Calculated properties

monoclinic Al2In2N3P [Cm, no. 8] by HISS+SOC => calculated E_gap 1.17 eV
cubic AgAuBaSr [F-43m, no. 216] by PET-OMat-S (machine-learned potential) => polycrystalline longitudinal sound velocity 2.496 km/s, shear sound speed (polycrystalline) 1.259 km/s, Debye temperature (elastic) 132.5 K
ReB2 [R-3m], +1.6% biaxial strain in the (10-10) plane by r2SCAN+SOC => mean atomic volume 9.1 Å³/atom; vs measured: unstrained ReB2 (P63/mmc): volume 9.08 Å³/atom (diffraction)
rhombohedral H3LiZn [R-3c, no. 167] by AFQMC => atomization energy per atom 2.124 eV per atom
tetragonal BeCd3Te4 [I-42m, no. 121] by HSE => calculated min. direct gap 1.995 eV
cubic Ba2AlNbO6 (barium aluminum niobate) [Fm-3m, no. 225], under uniaxial strain of +1.2% in the [111] direction by r²SCAN => a 7.996 Å, mass density 6.374 g cm⁻³, average nearest-neighbor distance ⟨d_NN⟩ 2.151 Å, minimum first-shell coordination distance d_min of Al 1.981 Å, longest Al–neighbour distance in the first coordination sphere 1.981 Å, avg. transverse strain ε_T -0.222 %
LaFBr2 [P63/mmc] by PBEsol+D3(BJ) (remark: doubtful: it relaxed to a cell whose proportions differ from the given one's by over 8%) => mean atomic volume 24.3 Å³/atom
Na2TiSe3 [Imm2] by r²SCAN (remark: without LO-TO splitting) => ω_max(Γ) 375 cm^-1
Cd2ZnS2Te [P3m1] by BEEF-vdW => E_form -0.55 eV per atom
trigonal ClFeO6Rb [P312, no. 149] by GGA-PBEsol => single-crystal elastic constant C44 14.92 GPa, max. atomic spin moment m_s 1.569 μ_B, Poisson's ratio from the Hill-averaged bulk and shear moduli 0.292, polycrystalline longitudinal sound velocity 5.462 km/s, shear sound speed (polycrystalline) 2.963 km/s, Debye temperature (elastic) 413.8 K
orthorhombic Cu2In [Cmcm, no. 63] by r²SCAN => wavenumber of the lowest-lying optical phonon at the Brillouin zone centre (negative if imaginary) 79.42 cm^-1
rhombohedral Cd4MgS2Se3 [R3m, no. 160] by HSE => calculated min. direct gap 1.726 eV
tetragonal CdPb4Se4Te [I4/m, no. 87] by GFN1-xTB (tight binding) => mean atomic volume 26.9 Å³/atom
orthorhombic HfIn3Nb2Ti6 [Cmmm, no. 65], (001) in-plane biaxial strain of +2.4% by rev-vdW-DF2 => density of states within about 0.4 eV of the Fermi energy 1.253 states/eV per atom
tetragonal BeCu2S4Si [I-42m, no. 121], (100) in-plane biaxial strain of +1% by EV93 => calculated min. direct gap 1.897 eV
orthorhombic LaTaO4 (lanthanum orthotantalate) [Cmc21, no. 36], (100) in-plane biaxial strain of -3% by GGA-PBEsol => energy relative to the unstrained structure 16.84 meV per atom, average of the two in-plane principal stresses (tension taken as positive) -6.894 GPa